Simulation summary

Mn2SSe in R-3m, +3.6% biaxial strain in the (11-20) plane
functional: MACE-MPA-0 (machine-learned potential)
remark: not the ground state
energy difference ΔE with respect to the unstrained lattice: 14.76 meV atom⁻¹
⟨σ∥⟩ (tension positive): 3.414 GPa

BaZrO3 in I4/m
functional: r²SCAN
theoretical min. direct gap: 3.872 eV
measured: BaZrO3 (cubic perovskite, Pm-3m): smallest direct gap = 4.86 eV (UV-visible transmittance)

BaNi2PbSi in I4mm
functional: PBE
average volume per atom: 23 Å3/atom

rock salt SrTe in Fm-3m, under uniaxial strain of +2% in the [111] direction
functional: PBEsol
energy difference ΔE with respect to the unstrained lattice: 1.542 meV atom⁻¹
uniaxial stress (tension positive): 0.801 GPa

Ca4SbNbS8 in C2/m
functional: PET-OMat-S (machine-learned potential)
average volume per atom: 25 Å3/atom

rock salt SnAs in Fm-3m
functional: optB86b-vdW
B0: 69 GPa

Hf3TiO8 in Pm-3m
functional: PBE
remark: doubtful: it includes the strain energy of another functional's geometry
ΔHf: -3.3 eV/atom

wurtzite CdTe
functional: PBE
average volume per atom: 37 Å3/atom
measured: CdTe (F-43m): volume = 34.01 Å³/atom (diffraction)

YTaC2 in R-3m
functional: LDA
average volume per atom: 13 Å3/atom

HfTiS2Se2 in P3m1
functional: PBE+D3(BJ)
ρ: 5.858 g/cm³
avg. NN distance rNN: 2.521 Å
a-axis lattice constant: 3.552 Å
c-axis lattice parameter: 11.63 Å
⟨dNN⟩ (Ti site, 6-fold coordination): 2.507 Å

MnCoNi in P3m1, (0001) biaxial strain, ε = -3%
functional: PBEsol
D(E) averaged from about 0.2 eV below to about 0.2 eV above EF: 1.611 states/eV per atom
⟨vF⟩: 2.642 10⁵ m/s
spin polarisation near the Fermi level: 0.86 %
maximum local spin moment: 0.276 μ_B
energy difference ΔE with respect to the unstrained lattice: 36.34 meV atom⁻¹
⟨σ∥⟩ (tension positive): -20.85 GPa

Ti2CSi in R-3m, (0001) biaxial strain, ε = -1.6%
functional: PBE
theoretical band-gap energy: 0.0 eV